DFT results

| formula | space group | functional | rigidity modulus μ of the isotropic aggregate [GPa] | polycrystalline Young's modulus E [GPa] | isotropic transverse contraction ratio | C11 [GPa] | C12 [GPa] | C13 [GPa] | measured |
|---|---|---|---|---|---|---|---|---|---|
| dolomite (calcium magnesium carbonate) | - | revPBE+D3 | 45.4 | 117 | 0.285 | 197 | 65.1 | 56.1 | shear modulus = 45 GPa (dolomite, isotropic polycrystal average), Young's modulus = 116.6 GPa (dolomite), Poisson's ratio = 0.293 (295 K, Voigt-Reuss-Hill average of measured elastic constants), C11 = 206 GPa (Brillouin scattering), C12 = 71 GPa (dolomite, 298 K), C13 = 57.4 GPa (dolomite, 298 K) |
| orthorhombic perovskite lanthanum gallate | - | r²SCANh | 92.3 | 238 | 0.287 | 301 | 110 | 116 | - |
| w-indium nitride | - | r²SCAN+D3 | 56.3 | 149 | 0.326 | 226 | 114 | 95.1 | C12 = 104 GPa (wurtzite, 300 K); InN (P63mc): C11 = 225 GPa (film, grazing-incidence inelastic x-ray scattering), C13 = 108 GPa (film, grazing-incidence inelastic x-ray scattering) |
| zinc-blende CdSe | F-43m | PBEsol | 15.4 | 42.1 | 0.365 | 63.8 | 46.2 | 46.2 | CdSe (F-43m): Young's modulus = 53 GPa (film, on GaSb (211)B substrate, nanoindentation); CdSe (P63mc): shear modulus = 15.3 GPa, Poisson's ratio = 0.37 |
| diamond-cubic germanium | - | LAK | 46.0 | 111 | 0.204 | 113 | 37.2 | 37.2 | shear modulus = 54.5 GPa (isotropic aggregate from single-crystal elastic constants), Young's modulus = 128 GPa, Poisson's ratio = 0.28, C11 = 126 GPa (cubic, single crystal), C12 = 47.9 GPa (diamond, single crystal) |
| pyrochlore Y2Ti2O7 | Fd-3m | r²SCAN0 | 120 | 305 | 0.268 | 390 | 133 | 133 | C11 = 329.5 GPa (single crystal, resonant ultrasound spectroscopy) |
| AlB2-type hafnium diboride | No. 191 | SCAN | 251 | 572 | 0.140 | 626 | 71.5 | 134 | shear modulus = 223 GPa (ceramic), Young's modulus = 480 GPa (hexagonal), Poisson's ratio = 0.12 (AlB2 type) |
| PbF2 | Fm-3m | AM05 | 23.7 | 64.0 | 0.350 | 108 | 52.6 | 52.6 | shear modulus = 22.7 GPa (β), Young's modulus = 60.6 GPa (β), Poisson's ratio = 0.334 (fluorite, 298 K, Hill average of single-crystal elastic constants, resonance), C11 = 88.8 GPa (cubic, single crystal, 300 K), C12 = 47.1 GPa (at room temperature) |
| cubic lutetium oxide (Lu₂O₃) | No. 206 | HSE06+D3 | 75.8 | 198 | 0.303 | 252 | 125 | 125 | shear modulus = 69.31 GPa (Mn2O3 type, polycrystal, 293 K, 96% dense, resonance), Young's modulus = 200 GPa (ceramic), Poisson's ratio = 0.287 (293 K) |
| rhombohedral chromia (Cr₂O₃) | No. 167 | RPBE | 98.6 | 253 | 0.280 | 297 | 117 | 149 | shear modulus = 130 GPa (α-alumina structure, polycrystal, 300 K), Young's modulus = 276 GPa (probably elevated), Poisson's ratio = 0.266 (isotropic average of measured elastic constants), C11 = 374 GPa (eskolaite, 298 K), C12 = 148 GPa (eskolaite, 298 K), C13 = 175 GPa (eskolaite, 298 K) |
| AlB2-type tantalum diboride | No. 191 | MS2 | 206 | 509 | 0.234 | 649 | 134 | 230 | shear modulus = 228 GPa (powder), Young's modulus = 551 GPa (powder) |
| BaFeSi4O10 | P4/ncc | HSE06 | 29.8 | 80.3 | 0.347 | 175 | 86.6 | 56.1 | - |
| antifluorite sodium sulfide | No. 225 | r2SCAN | 19.7 | 48.7 | 0.236 | 57.9 | 17.2 | 17.2 | C11 = 81.4 GPa (antifluorite), C12 = 33.4 GPa (antifluorite) |
| alpha-silver gallium oxide | No. 166 | PBE+D3 | 46.4 | 126 | 0.356 | 235 | 83.8 | 73.8 | - |
| cubic rhodium triarsenide (RhAs₃) | No. 204 | r²SCAN+D4 | 85.4 | 211 | 0.235 | 256 | 71.0 | 71.0 | - |
| chalcopyrite ZnGeP2 | I-42d | revPBE | 47.6 | 116 | 0.222 | 114 | 46.4 | 48.2 | - |